Calculated properties

compound & space group & theory & remark & result & experiment \\
\hline
MoOF & #12 & r2SCAN+U+rVV10 shifted to the HSE06 gap & - & long-wavelength index of refraction 2.10; optical dielectric constant 4.39; RI at 589 nm 2.18; double refraction at long wavelengths 0.220; birefringence Δn at 589 nm 0.242; νd 15 & - \\
PbInAlCl6 & P312 & r2SCAN+rVV10 & - & atomic volume 29.4 A^3/atom & - \\
YNiSi3 & Cmmm & r2SCAN & - & theoretical band-gap energy 0.00 eV & band gap 0 eV (a metal, no gap) \\
Ni3Pd2Pt & #2 & r2SCAN & - & average partial charge on nickel by Bader partitioning 0.29 e; average partial charge on palladium by Bader partitioning -0.20 e; average partial charge on platinum by Bader partitioning -0.48 e & - \\
BaAgPuO5 & #15 & r2SCAN+U & - & formation energy per atom -2.21 eV atom⁻¹ & - \\
Sr12Au6In & #204 & r2SCAN & - & absorptive part of the interband relative permittivity at 3 eV 6.1; absorptive part of the interband relative permittivity at 5 eV 2.9 & - \\
Li2TlInCl6 & #148 & r2SCAN + spin-orbit coupling & - & r²SCAN bandgap including SOC 3.87 eV & - \\
CsCuHfS3 & #63 & r2SCAN + spin-orbit coupling & - & spin-orbit-induced spin splitting in the valence band 0.00 meV; valence-band spin-splitting strength αv 0.00 eV Å; CB spin splitting 0.00 meV; k-linear conduction-band spin-splitting coefficient 0.00 eV Å & - \\
ScIrGaAl4 & #123 & r2SCAN & - & real relative permittivity (n² − k²) at 633 nm 4.8; ε2 at 633 nm 19 & - \\
Sr6Ca2MnFe7O24 & #35 & r2SCAN+U & - & magnetic moment per atom 0.78 μB per atom & - \\
CsPrTiS4 & #11 & r2SCAN+rVV10 shifted to the HSE06 gap & 4f levels left out & threshold energy for direct absorption of 1 per micrometer 3.24 eV; theoretical optical absorption onset relative to Eg 0.14 eV; threshold energy for direct absorption of 10 per micrometer 3.48 eV; α_direct at λ = 589 nm 0.00 per μm; ideal solar conversion efficiency of a 0.5 micron thick PV cell without phonon-assisted absorption 2.6 % & - \\
PaOSCl & #160 & r2SCAN + spin-orbit coupling & - & spin-orbit-induced spin splitting in the valence band 0.00 meV; CB spin splitting 200 meV & - \\
TlNbWO6 & #74 & r2SCAN & - & number of electrons in occupied 5d states per W atom 3.0; occupied W 5d band centre relative to the VBM -4.11 eV; number of electrons in occupied 2p states per O atom 4.8; occupied O 2p band centre relative to the VBM -2.16 eV & - \\
MgRh2Sn4 & #166 & r2SCAN & - & ωp 5.25 eV; root mean square (RMS) electron velocity on the Fermi surface 7.51 ×10⁵ m/s; product of resistivity and mean free path 13.9 ×10⁻¹⁶ Ω m²; minimum plasma frequency 3.03 eV; maximum Drude plasma frequency 6.07 eV; ρλ product along the best axis 10.6 ×10⁻¹⁶ Ω m² & - \\
NaMnF4 & #14 & r2SCAN+U shifted to the HSE06 gap & - & threshold energy for direct absorption of 1 per micrometer 3.94 eV; theoretical optical absorption onset relative to Eg 0.04 eV; threshold energy for direct absorption of 10 per micrometer 4.14 eV; α_direct at λ = 589 nm 0.00 per μm; ideal solar conversion efficiency of a 0.5 micron thick PV cell without phonon-assisted absorption 0.0 % & - \\
C9H5N3 & #14 & r2SCAN+rVV10 shifted to the HSE06 gap & - & n (λ = 589 nm, E at 30° to a) 1.54; index of refraction for b-polarized light (589 nm) 2.25; n(589 nm) at 32° from c 2.34 & - \\
Co5FeO12 & #12 & r2SCAN+U+rVV10 & - & effective mass of holes at 2° to the a-axis 2.3 m0; m*h,b 3.1 m0; hole effective mass at 2° from the normal to the ab plane 4.5 m0 & - \\
C12H13NO3 & P21 & r2SCAN+rVV10 & - & hole effective mass along [10−1] 8.4 m0; m*h,b 14 m0 & - \\
ScHfAl2 & Cmmm & r2SCAN & - & formation energy per atom -0.41 eV atom⁻¹ & - \\
BiCu5S4 & #59 & r2SCAN & - & average volume of bismuth atoms by Bader partitioning 23.7 Å3; average volume of copper atoms by Bader partitioning 14.4 Å3; average volume of sulfur atoms by Bader partitioning 22.4 Å3 & - \\
HoNiSn2 & #62 & r2SCAN & - & average partial charge on holmium by Bader partitioning 1.53 e; average partial charge on nickel by Bader partitioning -0.74 e; average partial charge on tin by Bader partitioning -0.39 e & - \\
Ag4SF & #2 & r2SCAN & - & formation energy per atom -0.46 eV atom⁻¹ & - \\
C10H8Br4CdN2 & P21/c & r2SCAN+rVV10 shifted to the HSE06 gap & - & threshold energy for direct absorption of 1 per micrometer 4.67 eV; theoretical optical absorption onset relative to Eg 0.40 eV; threshold energy for direct absorption of 10 per micrometer 4.86 eV; α_direct at λ = 589 nm 0.00 per μm; ideal solar conversion efficiency of a 0.5 micron thick PV cell without phonon-assisted absorption 0.0 % & - \\
CsLi2Cu2Br6 & #12 & r2SCAN+U+rVV10 & - & atomic volume 25.7 A^3/atom & - \\
In8Ga6Sn & R-3 & r2SCAN & - & shortest Ga–Ga distance 2.80 angstrom; dNN(In–Ga) 2.87 angstrom; dNN(In–Sn) 3.09 angstrom; shortest In–In distance 3.12 angstrom & - \\
LiVFeSi & #216 & r2SCAN & - & number of electrons in occupied 3d states per V atom 4.0; occupied V 3d band centre relative to the VBM -1.72 eV; number of electrons in occupied 3d states per Fe atom 7.1; occupied Fe 3d band centre relative to the VBM -1.66 eV; number of electrons in occupied 3p states per Si atom 3.4; occupied Si 3p band centre relative to the VBM -3.51 eV & - \\
Mg5RhAg & #123 & r2SCAN & - & main component Vzz of the EFG tensor at Rh -0.06 ×10²¹ V/m²; EFG asymmetry (Rh) 0.00; main component Vzz of the EFG tensor at Ag 8.26 ×10²¹ V/m²; EFG asymmetry (Ag) 0.00 & - \\
Bi (bismuth) & #65 & r2SCAN+rVV10 & - & average partial charge on bismuth by Bader partitioning 0.00 e & - \\
MnHBr4 & P-1 & HSE06 & - & theoretical minimum direct energy gap 1.57 eV & - \\
PbCu2F6 & #12 & r2SCAN+U & - & formation energy per atom -2.09 eV atom⁻¹ & - \\
Ba2Ti6O11N2 & #8 & r2SCAN & - & Pugh's ratio B/G 1.98; compressional wave velocity 7.16 km s⁻¹; vt 3.94 km s⁻¹; average sound velocity 4.39 km s⁻¹; θD 558 K; minimal lattice thermal conductivity (k_min) 1.5 W m-1 K-1 & - \\
SrTb2Fe2O7 & #136 & HSE06 & 4f levels left out & theoretical minimum direct energy gap 3.96 eV & - \\